Calculated properties

CuGaSeS (I212121) | PBE0+SOC | average volume per atom 20.4 A^3/atom
TaMg2N3 (C2/m, no. 12) | r2SCAN meta-GGA | directionally averaged hole effective mass (harmonic mean) 0.518 m_e | structural energy difference relative to the C2/c form -1.73 meV/atom
Ga3Rh2PtSc3 (P-62m, no. 189) | PET-OMAD-S (machine-learned potential) | lowest q = 0 optical phonon frequency ν_opt (minus sign if imaginary) 86.09 cm-1
Rh2FeZr3 (P4/mmm, no. 123) | vdW-DF2 | magnetic moment 0.13 μB per atom
InSb2 (P-3m1, no. 164) | r2SCAN meta-GGA | volumetric mass density 6.859 g/cm3 | mean nearest-neighbour distance 3.064 Å | unit cell dimension a 4.292 Å | unit-cell parameter c 5.438 Å | ⟨d⟩ from the In site to its 6 NNs 3.076 Å
SnSrF6 (Fm-3m, no. 225) | DFT-LDA | E_f -3.25 eV per atom
RbSc2Cl7 (Cmmm) | DFT (PBEsol) | lowest q = 0 optical phonon frequency ν_opt (minus sign if imaginary) 42.61 cm-1 | relative permittivity ε_r (electronic contribution, averaged over directions) 3.792 | polarization-averaged long-wavelength refractive index 1.947
Bi4Se4IBr2Cl (Cm, no. 8) | rVV10 | average volume per atom 33.1 A^3/atom
Ag2Ga2GeO6 (C2/m) | PET-OMAD-S (machine-learned potential) | average volume per atom 12.7 A^3/atom
MnAu3S4 (I-42m) | HSE06 hybrid DFT | density of electronic states g(E) within roughly 0.4 eV on either side of the Fermi level 0.548 states/eV per atom | spin polarisation of the electronic states near the Fermi level 13.42 % | largest local magnetic moment (spin contribution) 4.254 μ_B
GaInMg3O6 (R3m, no. 160) | r2SCAN+D3(BJ)-ATM | E_f -2.51 eV per atom
LiAlS2 (lithium aluminum disulfide) (I-42d, no. 122) | PET-OMAD-S (machine-learned potential) | bulk modulus K 46 GPa
Mn2Mg2SiGe (Imma, no. 74) | rev-vdW-DF2 (remark: not the ground state) | E_f -0.22 eV per atom
ZnV2O6 (zinc metavanadate) (Amm2, no. 38) | EV93 | computed minimum direct band gap 1.732 eV [experimental value: ZnV2O6 (C2/m): smallest direct gap 2.6 eV (powder, diffuse reflectance)]
Ag2MgSiO4 (I-42m) | r2SCAN+rVV10 | average volume per atom 12.7 A^3/atom
TaHf3N3 (R3m, no. 160) | HSEsol | density of electronic states g(E) within roughly 0.2 eV on either side of the Fermi level 0.268 states/eV per atom
VTa2MoC2 (Pm, no. 6) | r2SCAN-L (remark: doubtful: it includes the strain energy of another functional's geometry) | E_f -0.50 eV per atom
Ta2Nb5 (I4/mmm) | DFT (PBEsol) | lowest q = 0 optical phonon frequency ν_opt (minus sign if imaginary) 33.97 cm-1
Pd2Si (palladium silicide) (Immm, no. 71) | r2SCAN-L | density of electronic states g(E) within roughly 0.2 eV on either side of the Fermi level 0.330 states/eV per atom | average electron speed at the Fermi level 8.369 10⁵ m/s
HfTeH2 (Pmn21, no. 31) | DFT (PBEsol) | G_VRH 68.75 GPa | VRH Young's modulus 166.0 GPa | ν_VRH 0.207 | longitudinal sound velocity v_l (polycrystalline) 4.398 km/s | transverse acoustic velocity v_T in polycrystalline form 2.672 km/s | Debye characteristic temperature from elastic data 371.1 K
MgZnO2 (P-6m2), +3% biaxial strain in the (10-10) plane, other dimensions held | HSE06 hybrid DFT | computed VBM–CBM gap 2.63 eV [experimental value: Mg0.5Zn0.5O (alloy): band gap 4.5 eV (film)]
Zn7MgS4O4 (Cm, no. 8) | r2SCAN meta-GGA | E_f -1.36 eV per atom
Ga2Zn2Al2Sr (R-3m, no. 166) | DFT (PBEsol) | E_f -0.20 eV per atom
Cd2MgS3 (I-4m2, no. 119), uniaxial [001] strain of +1.5%, laterally clamped | DD-r2SCANH | computed VBM–CBM gap 3.24 eV